When monoclinic intermetallic Ni2Ag3 [No. 12] is calculated with DFT-PBEsol, the volume is 14.1 Å³ per atom.
When InSb3Te6 [Cm] is calculated with rev-vdW-DF2, the volume is 32.3 Å³ per atom.
When tetragonal intermetallic NiIn2 [No. 140] is calculated with DFT-PBE, the volume is 19.1 Å³ per atom.
When tetragonal CaBiS2F [No. 129] is calculated with PET-OMAD-S+D3(BJ) (machine-learned potential), the volume is 20.2 Å³ per atom.
We ran PET-MAD-S 1.6+D3(BJ) (machine-learned potential) on chalcopyrite CdSiAs2 and found that its volume is 23.6 Å³ per atom.
When monoclinic scandium aluminum nitride Sc3Al2N5 [No. 12] is calculated with DFT-r2SCAN, the volume is 10.3 Å³ per atom.
We ran DFT-r2SCAN on SnPbSe2 [P4/mmm] and found that its volume is 28.4 Å³ per atom.
We ran PBE+D3(BJ) on trigonal In3GaSe2Te2 [No. 156] and found that its volume is 31.3 Å³ per atom.
We ran DFT-PBEsol on trigonal Si4C3Sn [No. 156] and found that its volume is 13.8 Å³ per atom.
When InAlGa2S6 [Cm] is calculated with PET-OMAD-S (machine-learned potential), the volume is 20.0 Å³ per atom.
When rhombohedral magnesium cadmium zinc telluride MgCd2Zn2Te5 [No. 160] is calculated with DFT-r2SCAN, the volume is 32.3 Å³ per atom.
When monoclinic BiSb3Se2Te4 [No. 6] is calculated with PBE+D3(BJ), the volume is 30.1 Å³ per atom.
When MgGeN2 [P3m1] is calculated with RPBE, the volume is 12.7 Å³ per atom.
We ran DFT-PBE on Fe2Pt2NiPd [P1] and found that its volume is 13.8 Å³ per atom.
In experiments on CdS (F-43m), the volume is 24.81 Å³/atom (diffraction). We ran DFT (LDA) on zinc-blende CdS [No. 216] and found that its volume is 24.0 Å³ per atom.
In experiments on CaAu2Si2 (I4/mmm), the volume is 18.70 Å³/atom (diffraction). When orthorhombic calcium gold silicide CaAu2Si2 [No. 69] is calculated with PET-MAD-S 1.6 (machine-learned potential), the volume is 19.0 Å³ per atom.
We ran DFT-PBEsol on monoclinic In3Al3As5P [No. 8] and found that its volume is 24.9 Å³ per atom.
We ran DFT-PBEsol on WSiC2 [P63mc] and found that its volume is 11.5 Å³ per atom.
When orthorhombic indium aluminum nitride In2AlN3 [No. 36] is calculated with SevenNet-l3i5 (machine-learned potential), the volume is 14.0 Å³ per atom.
When orthorhombic magnesium zinc tin oxide MgZnSnO4 [No. 74] is calculated with rigid-ion Morse (force field), the volume is 11.4 Å³ per atom.
Measurements on ZnO (P63mc) find a volume of 11.90 Å³/atom (293 K, diffraction). When wurtzite ZnO is calculated with PET-MAD-S 1.6 (machine-learned potential), the volume is 11.8 Å³ per atom.
We ran DFT-r2SCAN on monoclinic intermetallic NiCu5 [No. 12] and found that its volume is 11.3 Å³ per atom.
We ran DFT-PBEsol on trigonal Cd2STe [No. 156] and found that its volume is 29.3 Å³ per atom.
When monoclinic intermetallic VMoCo3Ni [No. 5] is calculated with DFT-PBE, the volume is 11.8 Å³ per atom.
We ran PBEsol+D3 on orthorhombic BeBrCl [No. 46] and found that its volume is 23.1 Å³ per atom.
We ran MEAM (force field) on rhombohedral intermetallic Fe5Ni [No. 166] and found that its volume is 13.6 Å³ per atom.
When monoclinic intermetallic Cu2Hf3Zr [No. 8] is calculated with SevenNet-l3i5 (machine-learned potential) (remark: doubtful: it relaxed to a cell whose proportions differ from the given one's by over 8%), the volume is 19.1 Å³ per atom.
When Sn4S5Se2Te [Cm] is calculated with DFT-PBE, the volume is 26.6 Å³ per atom.
When NiFe (P4/mmm) is measured, the volume is 11.49 Å³/atom (diffraction). We ran PET-OMat-S (machine-learned potential) on hexagonal intermetallic NiFe [No. 187] and found that its volume is 10.4 Å³ per atom.
Experimentally, VNi2 (Immm) has a volume of 11.57 Å³/atom (diffraction). We ran PET-OMat-S (machine-learned potential) on Pt2Mo-type VNi2 and found that its volume is 11.4 Å³ per atom.
We ran DFT-PBEsol on RhAl3 [P4/mmm] and found that its volume is 15.0 Å³ per atom.
Experiment gives SnTe (Fm-3m) a volume of 31.55 Å³/atom (diffraction). When rock-salt SnTe [Fm-3m] is calculated with PET-MAD-S 1.6 (machine-learned potential), the volume is 32.6 Å³ per atom.